wurtzite CuCl, uniaxial [1-100] strain of +1.6%
functional: GFN1-xTB (tight binding)
atomic volume: 21.0 Å3/atom
experiment: unstrained CuCl (P63mc): volume = 21.25 Å³/atom (diffraction)

Hf2Si2SeS (P4mm, no. 99)
functional: SCAN
remark: doubtful
G_VRH: 79.61 GPa
Young's modulus E in the Hill approximation: 194.8 GPa
C11: 268.1 GPa
C12: 73.60 GPa
C13: 88.97 GPa
C33: 112.3 GPa